C4H6N4O3S2 (space group P-1, no. 2), under 3 GPa pressure by HSE06+D3 -> volume 9.4 Å³ per atom [observed: C4H6N4O3S2 (P-1) at ambient pressure: volume 10.81 Å³/atom (100 K, diffraction)]
C16H28CuN2O2 (space group C2/c, no. 15) by rVV10 (remark: doubtful: the cell isn't fully relaxed) -> volume 8.6 Å³ per atom [observed: volume 9.14 Å³/atom (173 K, diffraction)]